Task: estimate the MEAM (force field) result for Fe3Mn (R-3m, rhombohedral) (+2.4% uniaxial strain along [0001]).
Answer: volume 12 Å³ per atom

Task: estimate the DFT-HSE06 result for Sn3Br8 (P21/c, monoclinic).
Answer: calculated band-gap energy 1.9 eV

Task: estimate the SevenNet-0 (machine-learned potential) result for FeSc4Zr2As2 (Amm2, orthorhombic) (remark: doubtful: it relaxed to a cell whose proportions differ from the given one's by over 8%).
Answer: B0 96 GPa

Task: estimate the MGGAC result for Be2Mg3Se2Te3 (R3m) (on the lattice of Be2Cd3Se2Te3).
Answer: effective mass of electrons 0.30 mₑ

Q: What does DFT-r2SCAN give for Au2BaSiS3Se (P1, triclinic)?
A: The median photon energy of the optical transitions is 5.783 eV.

Q: What does DFT (LDA) give for InAl7Ir2Ba2 (P2/m, monoclinic) (remark: doubtful: it includes the strain energy of another functional's geometry)?
A: The formation energy from the elements is -0.5 eV per atom.

Q: What does DFT-HSE06 give for a 2D form of ordered PbSe0.5Te0.5 (on the lattice of Sn2SeTe)?
A: The absorptance of the freestanding film at 589 nm is 22.37 % and the absorptance of the freestanding film at 193 nm is 6.872 %.

Task: estimate the DFT-PBEsol result for BiAcK2S4 (P2/m, monoclinic).
Answer: volume 28 Å³ per atom

Q: What does DFT-PBEsol give for Sr2Ca2Sb2S (I4/mmm) (+6.75% shear strain between [001] and [110])?
A: The effective mass of electrons is 0.24 mₑ.

Task: estimate the PET-OMat-S (machine-learned potential) result for Zn8HgMgSe6Te4 (C2, monoclinic) (remark: without LO-TO splitting).
Answer: highest Γ-point phonon frequency 285 cm^-1

Task: estimate the r2SCAN+rVV10 result for CaSnCl4 (C2/m).
Answer: wavenumber of the lowest-lying optical phonon at the Brillouin zone centre (negative if imaginary) 27.99 cm^-1

Q: What does PET-MAD-S 1.6 (machine-learned potential) give for ordered Sn0.5Ge1.5C3 (Imm2, orthorhombic)?
A: The volume is 11 Å³ per atom.

Q: What does TASK give for 1T-platinum disulfide (+4.5% shear strain between [11-20] and [0001]) (remark: doubtful)?
A: The effective mass of electrons is 0.34 mₑ.

Q: What does MACE-MPA-0 (machine-learned potential) give for Zr2Ba2N5 (P4/mmm, tetragonal)?
A: The formation energy from the elements is -0.7 eV per atom.

Q: What does HSE06+D3 give for C7H6ClNO2 (P-1, triclinic) (at 4.5 GPa)?
A: The calculated direct band gap is 4.371 eV and the hole effective mass mh* harmonically averaged over directions is 3.409 mₑ.

Task: estimate the HSE06+BSE result for RbLiGeF6 (P312) (+3% biaxial strain in the (11-20) plane).
Answer: ground-state direct-exciton binding energy 3.207 eV, energy of the first bright exciton 6.178 eV, strong-absorption onset (α = 10 μm⁻¹) 6.017 eV, reflectance (589 nm) 3.168 % and n at 589 nm 1.433

Task: estimate the DFT-PBEsol result for BiPb2I (R-3m, rhombohedral).
Answer: elastic constant C44 27.32 GPa, Voigt-Reuss-Hill Poisson ratio ν_VRH 0.281, longitudinal wave velocity of the polycrystalline aggregate 2.586 km/s, polycrystalline transverse sound velocity 1.427 km/s and Debye temperature (elastic) 143.6 K

Task: estimate the vdW-DF3-opt1 result for Ti2Br3ClI2 (Pm).
Answer: calculated direct band gap 0.158 eV

Task: estimate the rev-vdW-DF2 result for 3R-MoS2 (R3m).
Answer: hole effective mass mh* harmonically averaged over directions 0.751 mₑ
As measured, MoS2 (2H, P63/mmc) has a hole mass of 0.8 m_e (in the basal plane, 20 K, ARPES).

Task: estimate the optB88-vdW result for SnZrNi2O6 (R3, rhombohedral) (spins ferromagnetic) (remark: doubtful: it includes the strain energy of another functional's geometry).
Answer: formation energy from the elements -2.0 eV per atom

Q: What does SevenNet-l3i5 (machine-learned potential) give for Li9BiSb2 (Immm) (-1.5% biaxial strain in the (001) plane)?
A: The volume is 18 Å³ per atom.

Task: estimate the DFT-r2SCAN result for AlCd3Pt4 (I4/mmm, tetragonal).
Answer: formation energy from the elements -0.5 eV per atom

Task: estimate the DFT-PBEsol result for Pb3Zn3Se4Te2 (P3m1) (remark: doubtful: the gap is so narrow that the bands may be inverted).
Answer: effective mass of electrons 0.58 mₑ

Q: What does PET-MAD-S 1.6 (machine-learned potential) give for HfPo (P63/mmc)?
A: The wavenumber of the lowest-lying optical phonon at the Brillouin zone centre (negative if imaginary) is 73.64 cm^-1.

Q: What does vdW-DF3-opt2 give for AlCr2 (I4/mcm, tetragonal)?
A: The volume is 13 Å³ per atom.

Q: What does DFT-PBEsol give for Mg4RbSb3 (P4/mmm, tetragonal) (+1% uniaxial strain along [001])?
A: The effective mass of electrons is 0.36 mₑ.

Q: What does DFT-HSE06 give for SbSnPS6 (R3)?
A: The calculated band-gap energy is 0.9 eV.

Q: What does PET-OMat-S (machine-learned potential) give for AlAu6Pd (I4/mmm, tetragonal)?
A: The formation energy from the elements is -0.2 eV per atom.

Task: estimate the Stillinger-Weber (force field) result for Hg3Zn3Se5Te (P3m1, trigonal) (remark: without LO-TO splitting).
Answer: highest Γ-point phonon frequency 318 cm^-1

Task: estimate the r2SCAN+SOC result for Nb2ScLaSi2 (Ima2, orthorhombic).
Answer: density of states N(E) averaged over approximately EF ± 0.4 eV 0.679 states/eV per atom

Q: What does DFT-HSE06 give for D019 GaFe3 (spins parallel)?
A: The calculated band-gap energy is 0.0 eV.

Q: What does DFT-HSE06 give for Mg5Zr4 (I4/mmm) (+2% biaxial strain in the (110) plane)?
A: The density of states N(E) averaged over approximately EF ± 0.2 eV is 0.474 states/eV per atom, the E_strained − E_unstrained is 4.966 meV per atom and the mean in-plane stress σ∥ (positive = tensile) is 1.676 GPa.